[HSE06] TiNiPtAl (F-43m): volume = 13.9 Å³/atom
[HSE06] NaLiTeO4 (I-4) (remark: without LO-TO splitting): top optical phonon = 817 cm-1
[BEEF-vdW] HgCd3O4 (Pmmm), +3% strain along [010], no Poisson relaxation: energy relative to the unstrained cell = 5.436 meV/atom, uniaxial stress, positive in tension = 4.096 GPa
[HSE12s] MgSnCu3Ag (R3m): volume = 16.1 Å³/atom
[PET-MAD-S 1.6 (machine-learned potential)] MgTiRuIr (F-43m), (111) biaxial strain, ε = -2% (remark: without LO-TO splitting): top optical phonon = 347 cm-1
[r2SCAN] TiAu2 (I4/mmm), +2.4% strain along [100], no Poisson relaxation: net moment = 0.18 μB/atom
[r2SCAN] bismuth monotelluride (Fm-3m): density = 8.260 g/cm³, mean distance to the nearest neighbour = 3.234 Å, lattice constant a = 6.468 Å, mean distance from the Bi site to its 6 nearest neighbours = 3.234 Å; vs experimental value: a = 6.47 Å (halite, 298 K); BiTe (tsumoite, P-3m1): density = 8.16 g/cm³ (measured specific gravity)
[HISS] zincblende gallium(III) antimonide (F-43m), +3.6% shear deformation between [001] and [110]: calculated band gap = 0.87 eV; vs experimental value: unstrained GaSb (zincblende, F-43m): band gap = 0.7 eV (300 K)
[HSE06] FePdCu2 (P4mm), [100] axis strained uniaxially by +2%: largest spin moment on one atom = 3.441 μB, energy relative to the unstrained cell = 2.778 meV/atom, uniaxial stress, positive in tension = 2.824 GPa
[PBEsol+DMFT] ZrNbB4 (Pmmm), (1+1) SL: largest lasting moment of a d shell in the paramagnet = 0.077 μB, largest instantaneous moment of a d shell = 1.677 μB, mass enhancement of the quasiparticles = 1.048
[HSE06] Re3SnGe2 (P6/mmm) (remark: doubtful): density of states within about 0.2 eV of the Fermi level = 0.565 states/eV per atom
[r2SCAN+D4] CdZn4Se2Te3 (R3m): calculated band gap = 0.70 eV
[PBEsol] BaSe2Te (Cc): mean distance from the Te site to its 2 nearest neighbours = 2.617 Å
[BEEF-vdW] PdAuIn2 (Fm-3m): elastic constant C44 = 15.40 GPa, Poisson's ratio (Hill average) = 0.444, longitudinal speed of sound in a polycrystal = 2.836 km/s, transverse speed of sound in a polycrystal = 0.899 km/s, elastic Debye temperature = 112.3 K
[r2SCAN] Mn (R-3m), -1% biaxial strain in the (0001) plane: lattice constant a = 2.433 Å, lattice constant c = 18.04 Å, density = 8.879 g/cm³, mean distance to the nearest neighbour = 2.433 Å, shortest distance from Mn to its first shell of neighbours = 2.433 Å, longest distance from Mn to its first shell of neighbours = 2.451 Å; vs experimental value: unstrained Mn (bcc): density = 7.43 g/cm³ (293 K)
[rVV10] B2NAs (R3m), on the lattice of B2NP: density of states within about 0.2 eV of the Fermi level = 0.070 states/eV per atom
[PBEsol] alpha-RbN3 (I4/mcm): calculated band gap = 4.22 eV
[HSE06+D3(BJ)] ScSb2Se2S2Br (C2/m), [010] axis strained uniaxially by +1%: volume = 23.4 Å³/atom
[PBEsol] Ti2TaSn (Cmcm): phonon-limited resistivity at 300 K = 59.8 μΩ cm
[CAM-B3LYP] CsRb2AsF6 (R3), constrained to the CsRb2SbF6 lattice: calculated smallest direct gap = 9.333 eV
[LDA] Pt2Cu3Al3 (P-62m): density of states within about 0.2 eV of the Fermi level = 0.270 states/eV per atom
[r2SCAN] CaPt3Al2 (P6/mmm): density = 10.66 g/cm³, mean distance to the nearest neighbour = 2.647 Å, lattice constant a = 5.603 Å, lattice constant c = 3.891 Å, mean distance from Pt to its 8 nearest neighbours = 2.666 Å
[HSE06] Ge5SSe3Te (R3m), (0001) biaxial strain, ε = +1%: calculated smallest direct gap = 0.854 eV, energy relative to the unstrained cell = 1.426 meV/atom, mean in-plane stress, positive in tension = 0.971 GPa
[PET-OMat-S (machine-learned potential)] NaSr2LaSe4 (P2/m): energy of formation = -1.89 eV/atom
[HSE06] TiTaMoAl (Pmmm): lowest optical phonon at the zone centre (negative if imaginary) = 141.2 cm⁻¹
[r2SCAN] D022 VPd3 (I4/mmm), +1% biaxial strain in the (001) plane: net moment = 0.34 μB/atom
[LDA] W3Co (Pm-3n): net moment = 0.03 μB/atom
[HSE06] Nb3Mo3PtAl (Pmm2): calculated band gap = 0.00 eV
[SevenNet-l3i5 (machine-learned potential)] silicon(IV) sulfide (P6322): volume = 28.7 Å³/atom; vs experimental value: SiS2 (I-42d): volume = 21.34 Å³/atom (diffraction)
[r2SCAN] CuSi2P3 (Imm2), under 3 GPa: lattice constant a = 3.648 Å, lattice constant b = 10.93 Å, lattice constant c = 5.217 Å, density = 3.395 g/cm³, mean distance to the nearest neighbour = 2.215 Å, shortest distance from Cu to its first shell of neighbours = 2.236 Å
[PBEsol+DMFT] La2Mn2O3S2 (I4/mmm) (remark: not the ground state): largest lasting moment of a d shell in the paramagnet = 4.776 μB, largest instantaneous moment of a d shell = 4.800 μB
[GFN1-xTB (tight binding)] SnGe3Si6 (Imm2): volume = 23.5 Å³/atom